LaSbOSe2 (P4/nmm): theory against experiment

Lattice constant a: calculated: DFT (PBE) 4.102 Å | lab: 4.143 Å (powder, X-ray diffraction)
Lattice constant c: calculated: DFT (PBE) 14.69 Å | lab: 14.345 Å (powder, X-ray diffraction)
Band gap: calculated: rev-vdW-DF2 0.00 eV; optB86b-vdW 0.00 eV; hybrid DFT (HSE06) 0.16 eV; r2SCAN+rVV10 0.00 eV | lab: 1.0 eV (powder, diffuse reflectance)